Calculated properties

hexagonal Cr4GaSnN2 (P-6m2, hexagonal)
functional: r2SCAN
mean atomic volume: 12.8 Å^3/atom

monoclinic Am3SbO3 (C2/m, monoclinic)
functional: r2SCAN
mean atomic volume: 20.2 Å^3/atom

orthorhombic C15H6CuN7S (Pmn2_1, orthorhombic)
functional: r²SCAN+rVV10
mean atomic volume: 12.1 Å^3/atom

Sc2VCo3 (R-3m)
functional: r2SCAN
mean atomic volume: 13.7 Å^3/atom

CsBiBrF3 (C2/m)
functional: r2SCAN
mean atomic volume: 24.5 Å^3/atom

NaZr2(AsO4)3 (R-3c)
functional: r2SCAN
mean atomic volume: 15.7 Å^3/atom
measured: volume = 15.52 Å³/atom (diffraction)

monoclinic BaLaInSe4 (P2_1/m, monoclinic)
functional: r²SCAN+rVV10
mean atomic volume: 30.5 Å^3/atom

CaLaPt2 (Amm2)
functional: r2SCAN
mean atomic volume: 24.0 Å^3/atom

orthorhombic PuOsB4 (Cmmm, orthorhombic)
functional: r2SCAN
mean atomic volume: 10.3 Å^3/atom

monoclinic Bi3InSe6 (P2_1/m, monoclinic)
functional: r²SCAN+rVV10
mean atomic volume: 28.4 Å^3/atom

Ca3MgN2 (C2/m)
functional: r²SCAN+rVV10
mean atomic volume: 21.8 Å^3/atom

monoclinic Bi3AuS5 (C2/m, monoclinic)
functional: r²SCAN+rVV10
mean atomic volume: 25.1 Å^3/atom

rhombohedral TlInICl (R3m, rhombohedral)
functional: r²SCAN+rVV10
mean atomic volume: 36.2 Å^3/atom

orthorhombic Rb2FeSe3 (Cmcm, orthorhombic)
functional: r²SCAN+rVV10
mean atomic volume: 29.9 Å^3/atom

hexagonal LaCo4Cu (P-6m2, hexagonal)
functional: r2SCAN
mean atomic volume: 14.6 Å^3/atom

triclinic C12H30CdI10N6O6 (P-1, triclinic)
functional: r²SCAN+rVV10
mean atomic volume: 14.5 Å^3/atom